rhombohedral CaPdH<sub>2</sub> (R-3m) by hybrid DFT (HSE06) => theoretical lowest direct bandgap 1.102 eV
HgSiTe (Pmn21) by SCAN+rVV10 => mean atomic volume 25.9 Å³/atom
monoclinic SrP (C2/m) by DFT-PBEsol => electronic DOS in a window of about ±0.2 eV centered on the Fermi energy 0.137 states/eV per atom
hexagonal Mg<sub>3</sub>AgAl<sub>3</sub>Ge<sub>2</sub> (P-62m) by DFT-PBEsol => mean atomic volume 18.1 Å³/atom
triclinic V<sub>2</sub>O<sub>5</sub> (P-1), +2% axial strain along [100] at fixed cross-section by HSE06+D3(BJ) => theoretical lowest direct bandgap 3.626 eV, strain energy 0.579 meV atom⁻¹, applied uniaxial stress (σ > 0 for tension) 0.705 GPa [experimental value: unstrained V2O5 (Pmmn): smallest direct gap 2.3 eV (powder, diffuse reflectance)]
monoclinic TaWSe<sub>3</sub>S (Pm), (001) plane strained biaxially by +1.5% by HSE06+D3(BJ) (remark: doubtful: the cells may differ in a second way, such as a distortion that only some of them made, so their differences needn't come from the stated change) => electronic DOS in a window of about ±0.2 eV centered on the Fermi energy 0.350 states/eV per atom, strain energy 6.175 meV atom⁻¹
BaAu2TiTe4 (I222) by hybrid DFT (HSE06) => formation enthalpy -0.78 eV atom⁻¹
rhombohedral ordered In<sub>1.5</sub>Al<sub>0.5</sub>Se<sub>3</sub> (R3), (0001) plane strained biaxially by -0.75% by r2SCAN+SOC => strain energy 1.192 meV atom⁻¹, mean in-plane stress σ<sub>∥</sub> (positive = tensile) -1.066 GPa
monoclinic ordered Al<sub>0.75</sub>In<sub>0.25</sub>P<sub>0.25</sub>As<sub>0.75</sub> (Cm) by DFT-PBEsol => electronic DOS in a window of about ±0.4 eV centered on the Fermi energy 0.394 states/eV per atom, highest phonon frequency at q = 0 for the cell used in the calculation 279.6 cm-1, energy relative to the composition-weighted average of In<sub>4</sub>PAs<sub>3</sub> and Al<sub>4</sub>PAs<sub>3</sub> in their C2/m forms 16.67 meV atom⁻¹
rhombohedral W<sub>4</sub>Nb<sub>3</sub> (R-3m), at the lattice parameters of Ta<sub>4</sub>Nb<sub>3</sub> by mBEEF => electronic DOS in a window of about ±0.2 eV centered on the Fermi energy 0.508 states/eV per atom
cubic SrAgRhH<sub>6</sub> (F-43m) by LMBJ => m<sub>e</sub>* 0.71 m_0
Hf4RhAg (P4/mmm) by DFT (r2SCAN) => ρ(300 K) 21.7 μΩ cm
hexagonal SrPt<sub>3</sub>Ga<sub>2</sub> (P6/mmm) by DFT-PBEsol => electronic DOS in a window of about ±0.2 eV centered on the Fermi energy 0.254 states/eV per atom, shear modulus (VRH average) 70.58 GPa, VRH Young's modulus 182.0 GPa, single-crystal elastic constant C11 232.1 GPa, single-crystal elastic constant C12 76.54 GPa, single-crystal elastic constant C13 101.7 GPa
Mg2MnI6 (C2/m) by rVV10 (remark: doubtful) => m<sub>e</sub>* 1.52 m_0
rhombohedral ordered GaP<sub>0.125</sub>As<sub>0.625</sub>Sb<sub>0.25</sub> (R3m) by PET-OMAD-S+D3(BJ) (machine-learned potential) => single-crystal elastic constant C44 31.70 GPa, polycrystalline Poisson's ratio ν (Hill average) 0.271, estimated Vickers hardness (empirical correlation) 5.414 GPa, isotropic aggregate V<sub>P</sub> 4.574 km s⁻¹, transverse acoustic velocity v<sub>T</sub> in polycrystalline form 2.564 km s⁻¹, elastic-constant Debye temperature T<sub>D</sub> 298.9 K
hexagonal Ti<sub>2</sub>Nb<sub>3</sub>CN<sub>4</sub> (P-6m2) by DFT (LDA) => electronic DOS in a window of about ±0.2 eV centered on the Fermi energy 0.527 states/eV per atom
trigonal RbLiSnCl<sub>6</sub> (P312), at 4 GPa by hybrid DFT (HSE06) => theoretical lowest direct bandgap 4.416 eV
tetragonal YTaAs (I4/mmm), (001) plane strained biaxially by +0.75% by DFT-PBEsol (remark: without LO-TO splitting) => highest optical phonon frequency at Γ 218 cm-1
orthorhombic ordered In<sub>0.5</sub>Al<sub>0.5</sub>Sb (Pmmn) by hybrid DFT (HSE06) (remark: doubtful: it relaxed to a cell whose proportions differ from the given one's by over 8%) => mean atomic volume 25.1 Å³/atom
trigonal Ti<sub>2</sub>SnSSe<sub>5</sub> (P3m1) by MS2 (remark: doubtful: it includes the strain energy of another functional's geometry) => formation enthalpy -0.94 eV atom⁻¹
orthorhombic ordered Fe<sub>2</sub>Sb<sub>0.5</sub>As<sub>0.5</sub> (Imma) by DFT (r2SCAN) (remark: without LO-TO splitting) => highest optical phonon frequency at Γ 302 cm-1
cubic MnCoNiMg (F-43m) by hybrid DFT (HSE06) => magnetic moment 1.50 μB per atom
LiVF6 (C2/m) by r2SCAN+D3(BJ) => theoretical energy gap 3.42 eV
trigonal Co<sub>2</sub>Zn<sub>2</sub>Ge (P-3m1), under uniaxial strain of -2.4% in the [11-20] direction by HISS => electronic DOS in a window of about ±0.2 eV centered on the Fermi energy 0.344 states/eV per atom, strain energy 4.345 meV atom⁻¹, applied uniaxial stress (σ > 0 for tension) -4.182 GPa